Computed values

Compound	Symmetry	Case	Theory	Volume per atom [Å3/atom]	experiment
TaCuLi2Se2S2	Fmm2, no. 42	-	HSE06	22.3	-
IrCoRhAl4	Amm2	-2% biaxial strain in the (001) plane	PET-OMat-S (machine-learned potential)	14.0	-
C10H9N3	P-1, no. 2	-	PET-OMAD-S+D3(BJ) (machine-learned potential)	9.5	volume = 10.40 Å³/atom (200 K, diffraction)
GdOCl	P4/nmm	-	GAM	18.5	-